First-principles data

Compound  Symmetry  Case  Theory  Average volume per atom [Å3/atom]  experiment
scandium magnesium aluminum oxide ScMg3AlO6  No. 160  -  DFT-PBEsol  11.2  -
NaRhSSe  No. 160  -  WC  19.3  -
CdHgTe2  I-42d  -  DFT-PBEsol  34.4  -
C2F6O3  No. 2  6 GPa  r2SCAN+D3(BJ)  9.5  C2F6O3 (P-1) at ambient pressure: volume = 12.73 Å³/atom (diffraction)
TiNbSb  I4mm  -  MACE-MPA-0 (machine-learned potential)  18.7  -
CuAuZnGeS4  I-4  -  DFT-PBEsol  19.4  -
AgInTe2O8  No. 12  -1.5% isotropic strain within the (001) plane  r2SCANh  15.6  -
Ga4PAs3  No. 25  -  DFT-r2SCAN  22.1  -
silver gold tin antimonide Ag2Au2SnSb  No. 99  -  r2SCAN+rVV10  20.2  -
silver indium gallium telluride Ag2InGaTe4  No. 121  -  vdW-DF2  36.7  -
rubidium gallium telluride RbGaTe2  No. 140  -  rVV10  34.7  -
SiC  No. 194  -  DFT-r2SCAN  8.3  SiC (R3m): volume = 10.35 Å³/atom (diffraction)
SrZn2TeO6  No. 148  -  MACE-MPA-0+D3(BJ) (machine-learned potential)  14.0  -
intermetallic CaScCu2Pb2  No. 164  -  HISS  22.3  -
cesium rubidium telluride CsRbTe2  No. 26  -  PET-OMAD-S+D3(BJ) (machine-learned potential)  36.7  -
Mg2Cd3S4Se  No. 160  +1.5% isotropic strain within the (10-10) plane  DFT-HSE06  25.4  -